Relaxed structures from a DFT study of In on Ge's site in GeO2 (P3121)

They can include metastable forms and reference structures, such as a clean host or a free molecule. Learned potentials proposed many of the starting structures, and made any amorphous part.

A periodic cell (Ge23InO48, atomic moments summing to 0.8 μB), relaxed in r2SCAN with forces of up to 0.23 eV/Å left:
72
Lattice="-4.9875 -8.6387 0 -9.9751 0 0 0 0 -11.3487" pbc="T T T"
Ge -11.004 -2.05 -11.276
O -6.591 -0.258 -11.055
O -4.311 -4.532 -10.924
O -9.223 -4.733 -10.792
O -1.623 -0.457 -10.823
O -8.716 -7.362 -9.981
O -14.043 -7.153 -10.019
O -11.356 -3.181 -9.963
O -6.279 -2.817 -9.985
Ge -5.303 -4.209 -9.492
In -7.953 -0.129 -9.533
Ge -2.667 -0.024 -9.47
Ge -10.291 -4.475 -9.406
O -11.306 -5.854 -8.976
O -6.381 -5.503 -8.97
O -3.732 -1.33 -8.974
O -9.14 -1.603 -8.908
O -6.67 -8.211 -8.081
O -4.279 -3.92 -8.081
O -11.69 -8.431 -7.912
O -9.352 -4.172 -7.931
Ge -6.107 -6.612 -7.615
Ge -3.626 -2.374 -7.559
Ge -11.082 -6.827 -7.505
Ge -8.749 -2.564 -7.501
O -4.426 -6.859 -7.131
O -7.027 -2.688 -7.095
O -9.393 -6.985 -7.039
O -1.977 -2.646 -7.012
O -6.919 -5.984 -6.173
O -4.515 -1.657 -6.213
O -11.901 -6.052 -6.139
O -9.442 -1.814 -6.054
Ge -8.59 -6.218 -5.67
Ge -3.622 -6.217 -5.694
Ge -6.188 -1.921 -5.741
Ge -1.161 -1.952 -5.606
O -9.232 -4.661 -5.154
O -4.231 -4.636 -5.222
O -6.82 -0.354 -5.219
O -1.756 -0.35 -5.197
O -13.834 -7.292 -4.303
O -8.777 -7.262 -4.253
O -6.292 -2.93 -4.293
O -11.319 -3 -4.196
Ge -12.785 -8.61 -3.789
Ge -7.734 -8.594 -3.787
Ge -5.229 -4.245 -3.812
Ge -10.228 -4.308 -3.735
O -11.276 -5.632 -3.252
O -6.299 -5.557 -3.325
O -3.724 -1.331 -3.304
O -8.822 -1.286 -3.219
O -11.736 -8.249 -2.408
O -6.712 -8.216 -2.4
O -9.177 -3.949 -2.357
O -4.164 -3.936 -2.435
Ge -6.097 -6.635 -1.945
Ge -8.535 -2.388 -1.865
Ge -3.459 -2.404 -1.927
Ge -11.124 -6.69 -1.845
O -4.409 -6.823 -1.49
O -6.83 -2.604 -1.468
O -9.444 -6.941 -1.387
O -1.792 -2.645 -1.416
O -11.955 -5.963 -0.465
O -6.918 -5.988 -0.519
O -4.273 -1.714 -0.519
O -9.308 -1.777 -0.382
Ge -5.97 -1.861 -0.104
Ge -8.576 -6.269 -0.004
Ge -3.686 -6.12 -0.029
